Computed values

Formula, Space group, Case, Method, Remark, Result, lab value
B7N3P3As, Imm2, at 8 GPa, GFN1-xTB (tight binding), -, volume 9 Å³ per atom, -
W2Ta3CN4, P3m1, constrained to the Ta3Zr2CN4 lattice, BEEF-vdW, -, DOS within ~0.2 eV of EF 0.242 states/eV per atom, -
Ca3SiO, Imma, -, r²SCAN, -, theoretical minimum direct band gap 0.322 eV, "band gap 0.87 eV (powder, diffuse reflectance)"
Bi2RuKO6, R3, -, HSE06, -, net spin moment 0.3 μB per atom, -
CdBe2S2Se, R3m, -, r2SCAN-L, -, reciprocal of the direction-averaged inverse hole effective mass 0.514 m₀, -
Fe2PbF6, P-31m, -, r²SCAN, -, density 5.381 g/cc; average nearest-neighbor distance 2.111 Å; a-axis lattice constant 5.313 Å; c-axis length 5.465 Å; mean bond length between the Fe site and its 6 nearest neighbours 2.068 Å, -
Pd2NiCo, P-6m2, -, GGA-PBEsol, doubtful: two programs disagree under PBEsol, formation energy from the elements 0.1 eV/atom, -
CdSrK2Sb2, P-4m2, -, GGA-PBEsol, -, lowest Γ-point phonon frequency excluding acoustic modes (imaginary reported as negative) 58.97 cm^-1, -
PdNiK4S4, C2/m, -, r²SCAN, -, theoretical minimum direct band gap 1.300 eV, -
SnCu2Tl2Se4, C2/m, -, r²SCAN, -, volume 24 Å³ per atom, -
C16H4Cl4N4, P-1, -, PET-OMAD-S+D3(BJ) (machine-learned potential), -, volume 12 Å³ per atom, "volume 12.89 Å³/atom (296 K, diffraction)"
Zn2TlNaP2, P-3m1, -, r²SCAN, -, elastic-constant Debye temperature TD 278.9 K, -
Li2Rb2SeTe, P4mm, -, SevenNet-0 (machine-learned potential), -, arithmetic mean of the Voigt and Reuss shear moduli 9.36 GPa; E_VRH 23.55 GPa; C11 30.17 GPa; C12 9.96 GPa; C13 11.86 GPa; C33 20.56 GPa, -
Au5Pd, C2/m, -, PET-OMat-S (machine-learned potential), -, formation energy from the elements -0.1 eV/atom, -
C8H9NTe, P-1, -, HSE06+D3, -, density 1.920 g/cc; average nearest-neighbor distance 1.161 Å; a-axis lattice constant 6.456 Å; unit-cell parameter b 8.513 Å; c-axis length 8.409 Å; mean distance between the Te site and its first-shell neighbors 2.019 Å, -
ZnNa2SiSe4, I-4, -, AM05, -, CBM effective mass 0.23 m₀, -